{"compound": "TiAl2B6", "space_group": "R-3m", "method": "r2SCAN meta-GGA", "calculated E_g [eV]": 0.00}
{"compound": "wurtzite GeC", "method": "GW (G₀W₀@PBEsol)", "calculated E_g [eV]": 3.12}
{"compound": "YHf2B6", "space_group": "R-3m", "method": "DFT (PBE)", "calculated E_g [eV]": 0.00}
{"compound": "WSeTe", "space_group": "R3m", "method": "DFT-LDA", "calculated E_g [eV]": 0.74}
{"compound": "beta-HGaO2", "space_group": "Pmn21", "method": "HSE06@PBE", "calculated E_g [eV]": 5.09, "observed": "HGaO2 (Pnma): band gap = 5.27 eV (film)"}
{"compound": "YAlN2", "space_group": "P3m1", "system": "+2% biaxial strain in the (0001) plane", "method": "GW (G₀W₀@PBEsol)", "calculated E_g [eV]": 2.72}
{"compound": "hexagonal NbB2", "system": "+1% uniaxial strain along [0001], other dimensions held", "method": "WC", "calculated E_g [eV]": 0.00, "observed": "unstrained NbB2 (P6/mmm): band gap = 0 eV (a metal, no gap)"}
{"compound": "NaCl-type NaI", "system": "at 1 GPa", "method": "GW (G₀W₀@PBE)", "calculated E_g [eV]": 5.76, "observed": "NaI (Fm-3m) at ambient pressure: band gap = 5.9 eV (300 K, Tl-activated scintillator)"}
{"compound": "Cu3AgBr4", "space_group": "Pm-3m", "method": "DFT (PBEsol)", "remark": "doubtful: the gap is so narrow that the bands may be crossed or inverted", "calculated E_g [eV]": 0.02}
{"compound": "β-PbF2", "system": "at 10 GPa", "method": "GW (G₀W₀@PBEsol)", "calculated E_g [eV]": 6.30, "observed": "PbF2 (CaF2 type, Fm-3m) at ambient pressure: band gap = 5.0 eV (approximate)"}
{"compound": "CuAu-ordered GaAlN2", "method": "HSE06@PBE", "calculated E_g [eV]": 4.18}
{"compound": "Ba3CdF8", "space_group": "Pm-3m", "method": "HSE06@PBE", "calculated E_g [eV]": 6.78}
{"compound": "MgCNi3", "space_group": "Pm-3m", "system": "-2% biaxial strain in the (001) plane", "method": "DFT-LDA", "calculated E_g [eV]": 0.00, "observed": "unstrained MgCNi3 (perovskite, Pm-3m): band gap = 0 eV (a metal, no gap)"}
{"compound": "CdCN2", "space_group": "R-3m", "method": "mBJ", "calculated E_g [eV]": 3.92}
{"compound": "ZnSe", "method": "HSE06@PBE", "calculated E_g [eV]": 2.39, "observed": "band gap = 2.58 eV (298 K, direct)"}
{"compound": "BN", "space_group": "F-43m", "system": "-1.5% biaxial strain in the (001) plane", "method": "HSE06@PBE", "calculated E_g [eV]": 5.67, "observed": "unstrained BN (cubic, F-43m): band gap = 6.0 eV (uncertainty 0.5 eV, X-ray emission spectra)"}
{"compound": "antifluorite Li2S", "space_group": "Fm-3m", "system": "-1% uniaxial strain along [111]", "method": "PBE0@PBE", "calculated E_g [eV]": 4.96}
{"compound": "rock-salt MgS", "method": "PBE0", "calculated E_g [eV]": 4.56}
{"compound": "Cd2SSe", "space_group": "P3m1", "method": "GW (G₀W₀@PBE)", "calculated E_g [eV]": 1.52}
{"compound": "YB6", "space_group": "Pm-3m", "system": "+4.5% biaxial strain in the (001) plane", "method": "DFT (PBEsol)", "calculated E_g [eV]": 0.00}
{"compound": "Au5Sn", "space_group": "R32", "system": "+2.4% uniaxial strain along [0001]", "method": "rev-vdW-DF2", "calculated E_g [eV]": 0.00, "observed": "unstrained Au5Sn (R32): band gap = 0 eV (a metal, no gap)"}
{"compound": "Ga2BAs2Sb", "space_group": "I-4m2", "method": "r2SCAN meta-GGA", "calculated E_g [eV]": 0.22}
{"compound": "defect chalcopyrite ZnGa2Se4", "space_group": "I-4", "method": "HSE06@PBE", "calculated E_g [eV]": 2.41, "observed": "band gap = 2.2 eV (defect chalcopyrite, 298 K, approximate)"}
{"compound": "SrSe", "space_group": "Fm-3m", "system": "on the lattice of CaSe", "method": "HSE06@PBE", "calculated E_g [eV]": 2.63, "observed": "unstrained SrSe (NaCl type, Fm-3m): optical gap = 3.73 eV (300 K, absorption edge)"}